| compound | space group | case | theory | remark | result | experiment |
|---|---|---|---|---|---|---|
| Ba2MgSbO6 | Fm-3m, #225 | - | GGA-PBEsol | - | DOS within ~0.2 eV of E_F 0.761 states/eV per atom; G_VRH 63.37 GPa; polycrystalline Young's modulus (Hill) 161.6 GPa; elastic stiffness constant C11 199.9 GPa; elastic stiffness constant C12 79.70 GPa; elastic stiffness constant C44 65.64 GPa | - |
| Mg6Ga2N | Fm-3m | - | MS2 | - | DOS within ~0.2 eV of E_F 0.428 states/eV per atom | - |
| CaCdSn intermetallic | P63mc, #186 | - | vdW-DF-cx | - | DOS within ~0.2 eV of E_F 0.125 states/eV per atom | - |
| PtPd2Al intermetallic | P4/mmm, #123 | at the lattice parameters of PtPd2In | rev-vdW-DF2 | - | DOS within ~0.2 eV of E_F 0.865 states/eV per atom; avg. Fermi velocity v_F 3.366 10⁵ m/s | - |
| IrSn2 | I4/mcm | - | GGA-PBEsol | - | DOS within ~0.2 eV of E_F 0.351 states/eV per atom; total-energy difference E − E_Fm-3m 45.16 meV/atom | - |
| PdNiGeSi | Pmn21, #31 | - | HSE06 | doubtful | DOS within ~0.2 eV of E_F 0.241 states/eV per atom | - |
| Ca2LaNi intermetallic | P4mm, #99 | - | HSE06 | - | DOS within ~0.2 eV of E_F 0.714 states/eV per atom; avg. Fermi velocity v_F 3.440 10⁵ m/s | - |
| hafnium gallium boride (Hf2GaB6) | P6/mmm, #191 | - | r²SCAN | - | DOS within ~0.2 eV of E_F 0.180 states/eV per atom | - |
| TiPtAu intermetallic | P4/nmm, #129 | - | r²SCAN | - | DOS within ~0.2 eV of E_F 0.395 states/eV per atom | - |
| SrN2 | I4/mmm | - | rVV10 | - | DOS within ~0.2 eV of E_F 0.527 states/eV per atom; avg. Fermi velocity v_F 4.995 10⁵ m/s; isotropically averaged Drude plasma energy 4.936 eV; bare in-plane plasma frequency ω_p,ab 4.118 eV; free-carrier plasma energy in the c direction 6.260 eV; orientationally averaged ρλ figure of merit 11.25 10⁻¹⁶ Ω m² | - |
| YPd intermetallic | Cmcm, #63 | [010] axis strained uniaxially by -1.2% | r²SCAN | - | DOS within ~0.2 eV of E_F 0.641 states/eV per atom; avg. Fermi velocity v_F 4.994 10⁵ m/s; E_strain 0.807 meV/atom; uniaxial tensile stress (negative in compression) -1.084 GPa | - |
| NbWS3Se | P3m1 | - | LDA | - | DOS within ~0.2 eV of E_F 0.509 states/eV per atom | - |
| sodium rhodium fluoride (NaRhF6) | R-3, #148 | - | BLYP | - | DOS within ~0.2 eV of E_F 0.894 states/eV per atom; spin polarization near the Fermi level -99.99 %; maximum local spin moment 1.113 Bohr magnetons | - |
| Mo7Cu intermetallic | P4/mmm, #123 | at the lattice parameters of Mo7Ag | HSE06 | - | DOS within ~0.2 eV of E_F 0.679 states/eV per atom | - |
| BaBiAs | P21/m | on the lattice of BaSbAs | r²SCAN | doubtful | DOS within ~0.2 eV of E_F 0.321 states/eV per atom | - |
| CaAu5 intermetallic | F-43m, #216 | at the lattice parameters of SrAu5 | HSE12s | doubtful | DOS within ~0.2 eV of E_F 0.291 states/eV per atom | - |
| PdCu2 intermetallic | I4/mmm, #139 | - | r²SCAN | - | DOS within ~0.2 eV of E_F 0.254 states/eV per atom; avg. Fermi velocity v_F 9.144 10⁵ m/s; isotropically averaged Drude plasma energy 6.722 eV; bare in-plane plasma frequency ω_p,ab 6.427 eV; free-carrier plasma energy in the c direction 7.276 eV; orientationally averaged ρλ figure of merit 10.07 10⁻¹⁶ Ω m² | - |
| manganese cadmium zinc oxide (Mn2CdZnO4) | I-42m, #121 | at the lattice parameters of Mg2CdZnO4 | GGA-PBEsol | - | DOS within ~0.2 eV of E_F 0.210 states/eV per atom; spin polarization near the Fermi level 84.94 %; maximum local spin moment 3.964 Bohr magnetons | - |
| Sr2CuZn intermetallic | Amm2, #38 | - | r²SCAN | - | DOS within ~0.2 eV of E_F 0.619 states/eV per atom; avg. Fermi velocity v_F 4.600 10⁵ m/s; isotropically averaged Drude plasma energy 4.006 eV; orientationally averaged ρλ figure of merit 19.32 10⁻¹⁶ Ω m² | - |
| IrO2 | P42/mnm | +2.25% shear strain between [100] and [001] | GGA-PBEsol | - | DOS within ~0.2 eV of E_F 0.476 states/eV per atom; E_strain 1.862 meV/atom; shear stress τ 2.524 GPa | - |
| SnGe4Pb | Imm2, #44 | external pressure of 3 GPa | OFR2 | - | DOS within ~0.2 eV of E_F 0.131 states/eV per atom | - |
| TiSi3Ge4 | Pm, #6 | - | LDA | - | DOS within ~0.2 eV of E_F 0.364 states/eV per atom | - |
| CaAu2AgZn2 intermetallic | P-3m1, #164 | -3% biaxial (0001) strain at constant perpendicular cell length | r2SCAN+SOC | - | DOS within ~0.2 eV of E_F 0.329 states/eV per atom; E_strain 28.28 meV/atom; mean in-plane normal stress in the tension-positive convention -8.597 GPa | - |
| TiPdAl intermetallic | P63/mmc, #194 | +2% biaxial (0001) strain at constant perpendicular cell length | r²SCAN | - | DOS within ~0.2 eV of E_F 0.702 states/eV per atom; E_strain 13.48 meV/atom; mean in-plane normal stress in the tension-positive convention 6.771 GPa | - |
| BaMg2Zn2 intermetallic | I4/mmm, #139 | - | WC | - | DOS within ~0.2 eV of E_F 0.777 states/eV per atom | - |
| TiRuRhGe | F-43m | - | HSE12 | - | DOS within ~0.2 eV of E_F 0.783 states/eV per atom; avg. Fermi velocity v_F 2.546 10⁵ m/s | - |
| strontium platinum phosphide (SrPt3P) | I4mm, #107 | - | optB88-vdW | - | DOS within ~0.2 eV of E_F 0.717 states/eV per atom | - |
| L21 TaCo2Al | - | (001) plane strained biaxially by -1.5% | r²SCAN | - | DOS within ~0.2 eV of E_F 0.206 states/eV per atom; avg. Fermi velocity v_F 4.844 10⁵ m/s; spin polarization near the Fermi level 100 %; maximum local spin moment 1.157 Bohr magnetons; E_strain 6.275 meV/atom; mean in-plane normal stress in the tension-positive convention -5.238 GPa | unstrained TaCo2Al (Fm-3m): ordered moment = 0.75 μB (for Co) |
| Sr2AgAuNi2Si4 | C222 | - | GGA-PBEsol | - | DOS within ~0.2 eV of E_F 0.558 states/eV per atom; G_VRH 50.81 GPa; polycrystalline Young's modulus (Hill) 130.3 GPa; Poisson's ratio (Voigt–Reuss–Hill average) 0.282; speed of sound (longitudinal, polycrystalline) 5.017 km/s; isotropic aggregate V_S 2.764 km/s | - |
| NiAu2In4 intermetallic | R-3m, #166 | - | GGA-PBEsol | - | DOS within ~0.2 eV of E_F 0.412 states/eV per atom; G_VRH 22.22 GPa; polycrystalline Young's modulus (Hill) 61.35 GPa; elastic stiffness constant C11 103.5 GPa; elastic stiffness constant C12 75.26 GPa; elastic stiffness constant C13 70.70 GPa | - |
| palladium aluminum selenide (PdAl2Se4) | P-42m, #111 | - | r²SCAN | - | DOS within ~0.2 eV of E_F 0.671 states/eV per atom | - |
| rock-salt HfC | Fm-3m | +1.5% uniaxial strain along [110] | GGA-PBEsol | - | DOS within ~0.2 eV of E_F 0.145 states/eV per atom; isotropically averaged Drude plasma energy 3.550 eV; orientationally averaged ρλ figure of merit 26.69 10⁻¹⁶ Ω m²; E_strain 3.632 meV/atom; uniaxial tensile stress (negative in compression) 6.427 GPa | - |